DFT results

Formula & Space group & System & Method & Remark & Result & expt. \\
\hline
YAlN2 & P4/mmm & - & DFT-PBE & doubtful: it includes the strain energy of another functional's geometry & heat of formation -1.00 eV/atom & - \\
NbReS2Se2 & P-6m2 & - & rSCAN & - & average DOS within approximately ±0.2 eV of the Fermi level 0.684 states/eV per atom & - \\
MgPb2O3 & - & sheet & DFT (LDA) & - & CBM depth below vacuum 2.20 eV & - \\
PbSnO3 & P4mm & - & DFT (LDA) & doubtful & directional harmonic mean hole mass ⟨1/m_h*⟩⁻¹ 1.624 m_e & - \\
thortveitite-type Mn2P2O7 & - & (100) biaxial strain, ε = +1% & DFT (LDA) & - & maximum distance from Mn to its first-shell neighbors 2.265 Å; strain along the (100) plane normal -0.816 % & - \\
EuSrSeTe & R3m & -4.5% [0001] uniaxial strain, lateral dimensions fixed & DFT-PBE & - & ⟨v_F⟩ 1.300 10⁵ m/s; largest atomic spin magnetic moment 6.598 μB; strain-induced change in total energy 14.21 meV per atom; uniaxial stress (tension positive) -2.943 GPa & - \\
Ba2TiPbO6 & Amm2 & (001) biaxial strain, ε = +1.5% & SevenNet-0 (machine-learned potential) & - & strain-induced change in total energy 4.430 meV per atom; average in-plane normal stress (+ tensile, − compressive) 3.022 GPa & - \\
Rb2AuGaCl6 & Fm-3m & - & DFT-PBE & - & average volume per atom 27.2 Å³ per atom & - \\
TiVGa5 & Pmc2_1 & (010) plane strained biaxially by +2%, remaining dimensions unchanged & PW91 & - & average DOS within approximately ±0.4 eV of the Fermi level 0.520 states/eV per atom & - \\
Ga5AlN6 & Cm & uniaxial strain ε = -2.4% along [010] & GFN1-xTB (tight binding) & - & strain-induced change in total energy 3.421 meV per atom; uniaxial stress (tension positive) -3.548 GPa & - \\
EuNi4P2 & P4_2/mnm & - & PBE+U & - & calculated E_CBM − E_VBM over the mesh k-points only (may exceed the true E_g, taken as 0 if below 0.1 eV) 0.00 eV & - \\
Ge3C & P3m1 & - & r2SCAN+rVV10 & - & average DOS within approximately ±0.2 eV of the Fermi level 0.156 states/eV per atom; ⟨v_F⟩ 4.452 10⁵ m/s & - \\
In2CO & R-3m & - & DFT-PBEsol & - & average DOS within approximately ±0.2 eV of the Fermi level 0.201 states/eV per atom; ⟨v_F⟩ 4.936 10⁵ m/s & - \\
W2Se3Te & P3m1 & (0001) biaxial strain, ε = -0.5% & optB88-vdW & - & average volume per atom 22.6 Å³ per atom & - \\
VTiSi2 & Cmmm & uniaxial strain ε = +1.5% along [001] & DFT (r2SCAN) & - & average volume per atom 13.6 Å³ per atom & - \\
SnPtTe4 & P3m1 & - & TPSS & - & average DOS within approximately ±0.2 eV of the Fermi level 0.369 states/eV per atom & - \\
CuGaO2 & R3m & - & DFT-PBE & - & average DOS within approximately ±0.2 eV of the Fermi level 0.384 states/eV per atom; ⟨v_F⟩ 1.687 10⁵ m/s & - \\
KSr2AsCl2 & P-6m2 & - & MACE-MPA-0 (machine-learned potential) & - & C44 7.93 GPa; Poisson's ratio (Hill) 0.284; polycrystalline longitudinal sound velocity 3.462 km/s; aggregate shear-wave velocity V_S 1.901 km/s; elastic Debye temperature θ_D 198.3 K & - \\
WOSe & P-6m2 & uniaxial strain ε = -1.5% along [0001] & rev-vdW-DF2 & - & lowest zone-center optical phonon frequency (negative if imaginary) 18.58 cm-1 & - \\
MnFe2Co4Ni5 & Pmmm & - & r2SCAN+rVV10 & - & average DOS within approximately ±0.4 eV of the Fermi level 0.681 states/eV per atom; spin polarisation near the Fermi level -54.71 %; largest atomic spin magnetic moment 3.384 μB & - \\
Pb2SnTiO6 & P4/mmm & - & DFT-PBE & - & heat of formation -1.69 eV/atom & - \\
PbGe7 & I-42m & - & GFN1-xTB (tight binding) & without LO-TO splitting & highest-frequency Γ mode without LO–TO splitting 218 cm-1 & - \\
BiVS4 & P2/m & uniaxial strain ε = -1.5% along [010] & DFT (LDA) & doubtful: the average over energy may be far from the value at the Fermi level itself, and can even change the other way & average DOS within approximately ±0.2 eV of the Fermi level 0.362 states/eV per atom & - \\
TiAg & P-6m2 & - & DFT-PBE & - & average volume per atom 17.3 Å³ per atom & TiAg (P4/mmm): volume 17.17 Å³/atom (diffraction) \\
ScMnBC & P4mm & - & MACE-MPA-0 (machine-learned potential) & - & heat of formation -0.29 eV/atom & - \\
KAsO2 & R-3m & - & PW91 & doubtful: it includes the strain energy of another functional's geometry & heat of formation -1.09 eV/atom & - \\
K2LiVS4 & Fddd & (001) biaxial strain, ε = -2% & PET-MAD-S 1.6 (machine-learned potential) & - & average volume per atom 25.0 Å³ per atom & - \\
NaSn3 & Pm-3m & uniaxial strain ε = +1.2% along [001] & DFT-PBEsol & - & density 6.128 g/cm3; avg. NN distance r_NN 3.294 Å; minimum first-shell distance around Na 3.294 Å; maximum distance from Na to its first-shell neighbors 3.321 Å; average lateral strain -0.414 % & - \\
HfNbV2O8 & C2/m & - & RPBE & - & magnetization M 0.25 Bohr magnetons per atom & - \\
Li2BrCl & Imma & - & PET-MAD-S 1.6+D3(BJ) (machine-learned potential) & - & E − E(P4/mmm ordering) -3.448 meV per atom & - \\
AlSb & Pa-3 & - & MACE-MPA-0 (machine-learned potential) & - & modulus of rigidity (Hill average) 22.75 GPa; aggregate Young's modulus Y (VRH) 59.16 GPa; C11 79.76 GPa; C12 34.13 GPa; C44 22.71 GPa & AlSb (F-43m): shear modulus 32.5 GPa (isotropic average), Young's modulus 83 GPa (polycrystal, 298 K) \\
Cu6GaBi & Pmm2 & - & AM05 & doubtful: it includes the strain energy of another functional's geometry & heat of formation 0.09 eV/atom & - \\